Simulation summary

Formula; Symmetry; System; Theory; Cell volume per atom [Å3/atom]; experimental value
In2Al4P5Sb; P3m1; +0.5% isotropic strain within the (10-10) plane; DFT (r2SCAN); 24; -
Ga2Se2Te; I41md; -1.5% isotropic strain within the (001) plane; DFT-PBEsol; 28; unstrained Ga2Se2Te (I41md): volume 28.26 Å³/atom (diffraction)
MgCu2In2S5; P1; Cm configuration; PET-OMat-S (machine-learned potential); 22; -
NbF4 (niobium tetrafluoride); I4/mmm; +1% isotropic strain within the (001) plane; HSE06+D3(BJ); 14; -